[DFT (PBEsol)] tetragonal CuIn3As2Se2 (P-4m2), +3% axial strain in the [110] direction (remark: doubtful): mean transverse strain = -1.122 %
[DFT (PBEsol)] rock-salt CdTe: formation energy = -0.26 eV/atom; vs measured: CdTe (zincblende, F-43m): formation enthalpy = -100 kJ/mol
[PET-OMat-S (machine-learned potential)] cubic Cu4NH (P-43m), (001) plane strained biaxially by -2.4% (remark: without LO-TO splitting): highest zone-center phonon frequency = 1254 cm-1
[SevenNet-0 (machine-learned potential)] trigonal GaAlNAs (P3m1), (0001) plane strained biaxially by +1%: volume = 17.4 Å³/atom
[DFT (PBE)] FeCo3 (Pmm2), -2% biaxial strain in the (010) plane: longest distance from Fe to its first shell of neighbours = 2.527 Å, strain normal to the (010) plane = 1.250 %
[GFN1-xTB (tight binding)] Al8P7As (Cm): elastic Debye temperature = 461.0 K
[DFT (PBEsol)] TaNbW2O8 (Pm): formation energy = -2.27 eV/atom
[DFT-LDA] orthorhombic Cd2HgF6 (Immm): formation energy = -2.08 eV/atom
[r²SCAN+D3(BJ)-ATM] monoclinic LaVTe4 (P2/m): net magnetic moment = 0.29 μB/atom
[DFT-LDA] tetragonal ordered Ga0.5Al0.5N (P4/mmm): calculated band gap = 0.92 eV
[HSE06 hybrid DFT] rhombohedral MoSeTe (R3m): calculated smallest direct gap = 1.800 eV
[r²SCAN+rVV10] monoclinic ordered W0.25Mo0.75O3 (Pm), +2.4% axial strain in the [100] direction: hole mass (harmonic mean over directions) = 1.801 m_e
[PBE+D3(BJ)] monoclinic TiMoS4 (P2/m): density = 4.230 g/cm³, mean distance to the nearest neighbour = 2.404 Å, lattice constant a = 5.603 Å, lattice constant b = 3.241 Å, lattice constant c = 6.177 Å, β of the conventional cell = 107.8 °
[RPBE] tetragonal SiPb (I-4m2), using the SiSn cell parameters: calculated band gap = 0.00 eV
[DFT (PBE)] tetragonal Zr9Co2P4 (P4/mbm): volume = 17.8 Å³/atom
[DFT (PBEsol)] cubic NdVO3 (Pm-3m), using the NdCrO3 cell parameters: density of states within about 0.2 eV of the Fermi level = 1.518 states/eV per atom, spin polarisation near the Fermi level = 73.93 %, largest spin moment on one atom = 3.169 μB
[PBEsol+D3] trigonal S (P3221): lowest optical phonon at the zone centre (negative if imaginary) = 24.22 cm⁻¹
[DFT (PBE)] tetragonal Cu2PbNP (P4/mmm): formation energy = 0.51 eV/atom
[PET-OMat-S (machine-learned potential)] rhombohedral InB6Sb7 (R3m): bulk modulus = 65 GPa
[PBE+D3(BJ)] monoclinic BAl5P6 (Cm): mean electron effective mass = 0.40 m_e
[CHGNet 0.3.0+D3(BJ) (machine-learned potential)] MoTe2, sheet, +1.6% uniaxial strain in its plane, at right angles to a shortest lattice vector, other dimensions held: lowest optical phonon at the zone centre (negative if imaginary) = 92.86 cm⁻¹
[MS2] GeBiSbTe4, freestanding sheet: calculated smallest direct gap = 1.012 eV
[SevenNet-0 (machine-learned potential)] cubic PdTe2 (Pa-3): longitudinal speed of sound in a polycrystal = 3.131 km/s, transverse speed of sound in a polycrystal = 0.908 km/s, elastic Debye temperature = 105.5 K; vs measured: PdTe2 (trigonal CdI2 type, P-3m1): Debye temperature = 202 K (single crystal, calorimetric, thermal relaxation calorimetry)
[MACE-MPA-0+D3(BJ) (machine-learned potential)] trigonal ordered ScIn0.5Ga0.5O3 (P-3m1), (0001) plane strained biaxially by -1.6%: volume = 12.1 Å³/atom